{"compound": "NaYbS2", "space_group": "R-3m", "method": "HSE06+D3", "E_f [eV atom⁻¹]": -1.99}
{"compound": "hexagonal tantalum disilicide", "method": "r2SCANh", "magnetic moment [Bohr magnetons per atom]": 0.00}
{"compound": "anatase TiO2", "space_group": "I41/amd", "method": "MS2", "E_f [eV atom⁻¹]": -3.19, "measured": "formation enthalpy -938.7 kJ/mol, or -3.243 eV/atom (298 K, NIST-JANAF thermochemical tables)"}
{"compound": "trigonal dichromium nitride (Cr₂N)", "space_group": "P3̄1m", "method": "r2SCANh", "calculated E_gap [eV]": 0.00, "measured": "band gap 0 eV (metallic, no gap)"}
{"compound": "iridium (Ir)", "method": "vdW-DF-cx", "P-wave velocity [km/s]": 5.57, "shear sound velocity [km/s]": 3.25, "Debye temperature [K]": 443, "measured": "longitudinal speed of sound 5.32 km/s (polycrystal), transverse speed of sound 3.145 km/s (298 K, quasi-isotropic), Debye temperature 420 K (cubic)"}
{"compound": "monoclinic chromium tetraphosphide (CrP₄)", "space_group": "C2/c", "method": "r2SCAN+D3", "remark": "in its own antiferromagnetic order", "magnetic moment [Bohr magnetons per atom]": 0.00}
{"compound": "trirutile nickel tantalate", "method": "optB88-vdW", "V/N [Å^3/atom]": 11.5, "measured": "volume 11.33 Å³/atom (diffraction)"}
{"compound": "Ti3GeC2", "space_group": "P63/mmc", "method": "optB86b-vdW", "magnetic moment [Bohr magnetons per atom]": 0.00}
{"compound": "monoclinic Sr₂YbNbO₆", "space_group": "P2₁/c", "method": "GGA-PBE", "magnetic moment [Bohr magnetons per atom]": 0.10}
{"compound": "delafossite cuprous ferrite", "method": "RPBE", "remark": "in its own antiferromagnetic order", "magnetic moment [Bohr magnetons per atom]": 0.00, "measured": "saturation moment per atom 1.25 μB (delafossite, rhombohedral, powder, in a saturating field, 8 K, pulsed-field magnetization)"}
{"compound": "perovskite potassium copper fluoride", "space_group": "I4/mcm", "method": "rev-vdW-DF2", "site-resolved spin magnetic moment of Cu [μ_B]": 0.58, "measured": "ordered moment 0.49 μB (for Cu)"}
{"compound": "cubic cerium nitride (CeN)", "space_group": "Fm3̄m", "method": "HSE06+D3", "a-axis lattice constant [Å]": 5.112, "measured": "a = 5.021 Å (B1)"}